DFT results

VCrPt2 [P4/mmm] | GGA-PBEsol (remark: doubtful) | mean atomic volume 13.6 A^3/atom
Si6Ta5Ti5 [Amm2], neutral V_Ti defect (8-fold site), 32-atom cell, from the pure elements | r²SCAN | energy of formation 2.67 eV
As3In6N2P [P1], neutral P_As defect (site 2 of 3), 24-atom cell, from the pure elements | GGA-PBEsol | energy of formation -0.05 eV
S8TiVZr2 [P-3m1], neutral H_i defect, 36-atom cell | r2SCAN+D3(BJ) (remark: doubtful: the moment doesn't fit the electron count, so bands are partly filled on this k-mesh) | calculated E_gap (HOMO-LUMO) 0.000 eV
CeGa6Ni [P4/mmm], neutral V_Ce defect, 32-atom cell | HSE | DOS near EF (about ±0.4 eV) 0.226 states/eV per atom | highest spin magnetic moment among all atomic sites 0.994 μB
Al6CoNiPt2 [Pm] | HSE | DOS near EF (about ±0.4 eV) 0.238 states/eV per atom
Al2InNP2 [I-4m2] | GGA-PBEsol | mean atomic volume 17.6 A^3/atom
AlFeMn [P4/nmm] | PBEsol+DMFT | calculated bandgap energy 0.00 eV
K2ScRuO6 [Fm-3m], neutral Sc-on-Ru antisite, 40-atom cell, from the pure elements | optB86b-vdW (remark: doubtful: it includes the strain energy of another functional's geometry) | energy of formation -0.85 eV
Sc2HfGa [P4/mmm], (110) surface, 9.0 Å film | WC (remark: doubtful: it includes the strain energy of another functional's geometry) | surface energy per unit area 1.42 J/m2
CoCuPdSn [P3m1] | r²SCAN | unit-cell parameter a 3.905 Å | lattice constant c 4.890 Å
MgHg2S3 [Imm2] | revTPSS | average electron effective mass 0.11 m₀
InLiO6Si2 clinopyroxene | HSE | formation energy per atom -2.52 eV atom⁻¹
ordered Cd0.25Mg0.75Te [Pmm2] | mTASK (remark: doubtful) | average electron effective mass 0.33 m₀
Ag2Ba3Mg [P4/mmm] | GGA-PBEsol | C33 31.43 GPa | C44 14.03 GPa | ν (Hill average) 0.285 | polycrystalline P-wave velocity 2.709 km s⁻¹ | shear sound speed (polycrystalline) 1.486 km s⁻¹ | θD from elastic constants 151.7 K
stannite CdCu2GeS4, (100) facet, 13.6 Å film | r²SCAN | calculated minimum direct energy gap 0.969 eV; vs measured: bulk CdCu2GeS4 (orthorhombic wurtzite-like, Pmn21): band gap = 2.05 eV (quoted from earlier experiment)
S3SbSc4 [P6_3/mmc], Mn_Sb defect, 1 in 6 | r2SCAN+rVV10 (remark: doubtful: it includes the strain energy of another functional's geometry) | substitutional energy 2.83 eV
CdCsLiO2 [C2/m] | r²SCAN | bulk modulus B0 49 GPa
O7Sn2Zn3 [Cmc2_1], Mg_Zn defect (site 2 of 2), 1 in 12 | HSE | unit-cell parameter a 18.69 Å | cell parameter along the b axis 5.324 Å | lattice constant c 5.330 Å | mean dopant–neighbour distance over the 4 closest atoms 2.037 Å | change in average atomic volume -0.322 %
PtRh2Sc3 [P4/mmm], Ti_Sc defect (next to 4 Pt and 4 Rh), 16.7% Ti | r²SCAN | DOS near EF (about ±0.4 eV) 0.674 states/eV per atom
In2PdSn4Sr2 [I4/mmm], (101) facet, 5.7 Å film | r²SCAN | average nearest-neighbor distance ⟨dNN⟩ 2.884 Å | geometric slab thickness excluding atomic radii 3.717 Å | closest atom–atom distance 2.648 Å
MnO4Ti [P2/c], neutral Mn_Ti defect, 24-atom cell, from the pure elements | GGA-PBEsol (remark: not the ground state) | energy of formation 4.25 eV
L21 AlNbRu2, Cd_Al defect, 1 in 8 | GGA-PBEsol | DOS near EF (about ±0.4 eV) 0.266 states/eV per atom
ordered Hf0.2Ti0.8N [I4/mmm], Zr_Hf defect, 1 in 5 | HSE | DOS near EF (about ±0.4 eV) 0.334 states/eV per atom
Y7Rh3 [P63mc], Lu substituting for Y (site 1 of 3), 1 in 28 | vdW-DF2 (remark: doubtful: it includes the strain energy of another functional's geometry) | substitutional energy 0.00 eV
Ba4Br2PdPt [P2/m], neutral V_Pt defect, 32-atom cell, from the pure elements | DFT-LDA (remark: doubtful: it includes the strain energy of another functional's geometry) | energy of formation 1.79 eV
HIOSr [Pnma], (010) facet, 4.2 Å film | HSE | calculated bandgap energy 5.08 eV
Ca2RhAl3 [R-3m], neutral Al vacancy, 24-atom cell | rMS-RPBEl | DOS near EF (about ±0.4 eV) 0.519 states/eV per atom
Fe4MoTa [F-43m] | GGA-PBEsol | DOS near EF (about ±0.4 eV) 1.403 states/eV per atom | spin polarisation near the Fermi level 3.69 % | highest spin magnetic moment among all atomic sites 1.022 μB
KLiNaRbTe2 [Pmm2] | SCAN (remark: doubtful) | harmonic average of the effective mass of holes over crystal directions 1.022 m₀
Cl2Co2O4Sr3 [I4/mmm], (101) facet, 7.6 Å film | HSE12s (remark: doubtful: the run may have ended in a false, metastable or unconverged electronic or spin state) | highest spin magnetic moment among all atomic sites 2.629 μB
Pt4Ti [Imma] | GGA-PBEsol (remark: without LO-TO splitting) | maximum zone-center phonon frequency (no LO-TO splitting) 231 cm-1